{"formula": "zinc telluride (ZnTe)", "sg": "F-43m", "xc": "revPBE", "remark": "without LO-TO splitting", "highest Γ-point phonon frequency [cm^-1]": 161, "measured": "highest zone-centre phonon 177 cm⁻¹ (zinc blende, single crystal, 300 K, off-resonance Raman)"}
{"formula": "lithium manganese phosphate (LiMnPO4)", "sg": "Pnma", "xc": "PBE0", "calculated smallest valence-to-conduction band separation at the same k-point [eV]": 6.30}
{"formula": "bcc vanadium", "xc": "DFT-r2SCAN", "elastic tensor component C33 [GPa]": 280, "elastic tensor component C44 [GPa]": 16.3, "elastic tensor component C66 [GPa]": 16.3, "measured": "C44 43.1 GPa (bcc, single crystal)"}
{"formula": "η-AuSn4", "sg": "Ccce", "xc": "DFT-PBEsol", "average volume per atom [A^3/atom]": 24.9, "measured": "AuSn4 (Aea2): volume 24.84 Å³/atom (diffraction)"}
{"formula": "zinc-blende AlP", "sg": "F-43m", "xc": "vdW-DF3-opt2", "formation energy from the elements [eV/atom]": -0.66, "measured": "formation enthalpy -164.4 kJ/mol (cubic, 298 K)"}
{"formula": "fcc copper", "xc": "revTPSS", "shear modulus (isotropic average) [GPa]": 65.5, "E (polycrystalline average) [GPa]": 175, "Poisson's ratio of a randomly oriented polycrystal": 0.334, "elastic tensor component C11 [GPa]": 219, "elastic tensor component C12 [GPa]": 153, "elastic tensor component C13 [GPa]": 153, "measured": "shear modulus 48.3 GPa (fcc), Young's modulus 124 GPa (bulk), Poisson's ratio 0.34 (polycrystal, 295 K), C11 170 GPa (fcc), C12 121 GPa (fcc, single crystal)"}
{"formula": "mullite-type BiMn2O5", "xc": "revPBE+D3", "remark": "D3 may have made this false", "shear modulus (isotropic average) [GPa]": 70.2, "E (polycrystalline average) [GPa]": 181, "Poisson's ratio of a randomly oriented polycrystal": 0.287, "elastic tensor component C11 [GPa]": 162, "elastic tensor component C12 [GPa]": 101, "elastic tensor component C13 [GPa]": 88.3}
{"formula": "alpha-gadolinium", "xc": "r²SCAN+D4", "unit-cell edge length a [angstrom]": 3.627, "unit-cell edge length c [angstrom]": 5.886, "measured": "a = 3.63 Å (hexagonal)"}